Calculated properties

Sn4ThSb5 (R-3m) was studied in r2SCAN, from the optical spectrum, where its plasma frequency of the conduction electrons equals 3.07 eV.

Ga4NiLu (Cmcm) was studied in r2SCAN, from the optical spectrum, where its plasma frequency of the conduction electrons equals 4.92 eV.

InMo6S8 (R-3) was studied in r2SCAN+rVV10, from the optical spectrum, where its plasma frequency of the conduction electrons equals 1.68 eV.

Cu2BaSb2 (I4/mmm) was studied in r2SCAN+rVV10, from the optical spectrum, where its plasma frequency of the conduction electrons equals 3.76 eV.

CuLu (Pm-3m) was studied in r2SCAN, from the optical spectrum, where its plasma frequency of the conduction electrons equals 5.71 eV.

Within r2SCAN+rVV10, from the optical spectrum, AgSn2SbTe4 (Cmmm) is found to have a plasma frequency of the conduction electrons of 1.74 eV.

Measurements on PtTe2 (P-3m1) find a plasma energy of 3.43 eV (in the basal plane, at 10 K, from infrared reflectivity, on a single crystal). 1T-PtTe2 was studied in r2SCAN+rVV10, from the optical spectrum, where its plasma frequency of the conduction electrons equals 4.12 eV.

Within r2SCAN, from the optical spectrum, In2Mg (P4/mmm) is found to have a plasma frequency of the conduction electrons of 7.82 eV.

Within r2SCAN+rVV10, from the optical spectrum, Ba2SbF2 (I4/mmm) is found to have a plasma frequency of the conduction electrons of 3.53 eV.

Within r2SCAN+rVV10, from the optical spectrum, Ca2C6P (P-3m1) is found to have a plasma frequency of the conduction electrons of 4.14 eV.

Ac2KSbTe5 (Pmm2) was studied in r2SCAN+rVV10, from the optical spectrum, where its plasma frequency of the conduction electrons equals 5.15 eV.

Bi2Zn2Na (I4/mmm) was studied in r2SCAN+rVV10, from the optical spectrum, where its plasma frequency of the conduction electrons equals 4.90 eV.

RhCaSi (Pnma) was studied in r2SCAN, from the optical spectrum, where its plasma frequency of the conduction electrons equals 3.47 eV.

Within r2SCAN, from the optical spectrum, PdTh2 (I4/mcm) is found to have a plasma frequency of the conduction electrons of 3.89 eV.

Within r2SCAN, from the optical spectrum, TlPd2 (P63/mmc) is found to have a plasma frequency of the conduction electrons of 5.28 eV.

In the lab, TaSe2 (P63/mmc) shows a plasma energy of 0.746 eV (single crystal, along c, polarised reflectivity). Within r2SCAN, from the optical spectrum, TaSe2 (Fd-3m) is found to have a plasma frequency of the conduction electrons of 3.71 eV.

Within r2SCAN, from the optical spectrum, SnZnK7Rb (P3m1) (wavelength: 633, thickness: 10) is found to have a plasma frequency of the conduction electrons of 3.21 eV.

Within r2SCAN, from the optical spectrum, Pb2SbTe (R-3m) is found to have a plasma frequency of the conduction electrons of 5.87 eV.

SnPt2Mg2Sb (R3m) was studied in r2SCAN, from the optical spectrum, where its plasma frequency of the conduction electrons equals 6.21 eV.

Within PBEsol, from the optical spectrum, ZrScP (Pnma) (wavelength: 633, thickness: 10) is found to have a plasma frequency of the conduction electrons of 1.92 eV.

GaCaSi (P-6m2) (wavelength: 480, thickness: 10) was studied in r2SCAN, from the optical spectrum, where its plasma frequency of the conduction electrons equals 4.50 eV.

Within r2SCAN, from the optical spectrum, AlCaB4 (Cmmm) is found to have a plasma frequency of the conduction electrons of 4.62 eV.

Pd4ZnAl3 (P4/mmm) was studied in r2SCAN, from the optical spectrum, where its plasma frequency of the conduction electrons equals 7.58 eV.

Os2NaO2Br6 (Immm) was studied in r2SCAN, from the optical spectrum, where its plasma frequency of the conduction electrons equals 2.85 eV.

Within r2SCAN+rVV10, from the optical spectrum, NbSnSb (Fmmm) is found to have a plasma frequency of the conduction electrons of 2.98 eV.

TiPd7 (Fm-3m) was studied in r2SCAN, from the optical spectrum, where its plasma frequency of the conduction electrons equals 4.37 eV.

Ti3AlN2 MAX phase was studied in r2SCAN, from the optical spectrum, where its plasma frequency of the conduction electrons equals 2.72 eV.

Within r2SCAN, from the optical spectrum, Pt2Nb (Immm) (wavelength: 633, thickness: 10) is found to have a plasma frequency of the conduction electrons of 6.35 eV.

Within r2SCAN, from the optical spectrum, Ga6Y2Ca (P6/mmm) is found to have a plasma frequency of the conduction electrons of 3.84 eV.

Within PBEsol, from the optical spectrum, In5Sr9 (P4/mmm) (wavelength: 555, thickness: 10) is found to have a plasma frequency of the conduction electrons of 3.54 eV.

CaPdGa (Pnma) was studied in r2SCAN, from the optical spectrum, where its plasma frequency of the conduction electrons equals 4.31 eV.

Within r2SCAN+rVV10, from the optical spectrum, AcGaO (Cmcm) is found to have a plasma frequency of the conduction electrons of 3.88 eV.